Computed values

Experimentally, GaAs (F-43m) has a Poisson's ratio of 0.24, a Vickers hardness of 6.8 GPa (load 0.5 N, 295 K), a longitudinal speed of sound of 5.24 km/s, a transverse speed of sound of 3.35 km/s (single crystal, 300 K, piezoelectrically active shear mode) and a Debye temperature of 344 K (zincblende, 300 K). When zinc-blende GaAs (F-43m) is calculated with DFT (PBE), the Voigt-Reuss-Hill Poisson ratio ν_VRH is 0.234, the hardness (Vickers, empirical estimate) is 6.142 GPa, the longitudinal sound velocity v_l (polycrystalline) is 4.802 km/s, the isotropic aggregate V_S is 2.831 km/s and the Debye temperature from elastic wave velocities is 325.3 K.
Measurements on Sn (Fd-3m) find a Debye temperature of 210 K (gray). Measurements on Sn (I41/amd) find a Poisson's ratio of 0.33 (293 K, annealed), a Vickers hardness of 5 kgf/mm² (typical value), a longitudinal speed of sound of 3320 m/s (298 K, rolled) and a transverse speed of sound of 1.7 km/s (approximate). When α-Sn is calculated with DFT (LDA), the Voigt-Reuss-Hill Poisson ratio ν_VRH is 0.278, the hardness (Vickers, empirical estimate) is 3.614 GPa, the longitudinal sound velocity v_l (polycrystalline) is 3.642 km/s, the isotropic aggregate V_S is 2.020 km/s and the Debye temperature from elastic wave velocities is 207.6 K.
In experiments on In3La (Pm-3m), the Debye temperature is 194 K (calorimetric, specific heat at 1.5-4.2 K). When cubic In3La (Pm-3m, no. 221) is calculated with r²SCAN+SOC, the Voigt-Reuss-Hill Poisson ratio ν_VRH is 0.264, the longitudinal sound velocity v_l (polycrystalline) is 3.598 km/s, the isotropic aggregate V_S is 2.037 km/s and the Debye temperature from elastic wave velocities is 224.7 K.
We ran r²SCAN+D3(BJ) on antifluorite Rb2Se (Fm-3m) and found that its Voigt-Reuss-Hill Poisson ratio ν_VRH is 0.323, its longitudinal sound velocity v_l (polycrystalline) is 2.768 km/s, its isotropic aggregate V_S is 1.415 km/s and its Debye temperature from elastic wave velocities is 135.4 K.
In the lab, TiBaO3 (P4mm) shows a Poisson's ratio of 0.3 (ceramic, poled, 5.55 g/cm3), a longitudinal speed of sound of 5.3 km/s (piezoelectric transducer material) and a transverse speed of sound of 3.03 km/s (density 5.5 g/cm3). We ran DFT (PBE) on cubic perovskite TiBaO3 and found that its Voigt-Reuss-Hill Poisson ratio ν_VRH is 0.232, its longitudinal sound velocity v_l (polycrystalline) is 7.151 km/s, its isotropic aggregate V_S is 4.224 km/s and its Debye temperature from elastic wave velocities is 592.8 K.
In the lab, unstrained AlP (F-43m) shows a Debye temperature of 687 K (300 K). We ran DFT (PBEsol) on B3 AlP (on the lattice of GaP) and found that its Voigt-Reuss-Hill Poisson ratio ν_VRH is 0.287, its longitudinal sound velocity v_l (polycrystalline) is 8.020 km/s, its isotropic aggregate V_S is 4.380 km/s and its Debye temperature from elastic wave velocities is 534.8 K.
When NbMo3 (Cmmm) is calculated with DFT (PBE), the Voigt-Reuss-Hill Poisson ratio ν_VRH is 0.311, the longitudinal sound velocity v_l (polycrystalline) is 6.200 km/s, the isotropic aggregate V_S is 3.246 km/s and the Debye temperature from elastic wave velocities is 426.2 K.
When antifluorite K2O (Fm-3m, no. 225) is calculated with DFT (LDA), the Voigt-Reuss-Hill Poisson ratio ν_VRH is 0.315, the longitudinal sound velocity v_l (polycrystalline) is 4.769 km/s, the isotropic aggregate V_S is 2.479 km/s and the Debye temperature from elastic wave velocities is 306.0 K.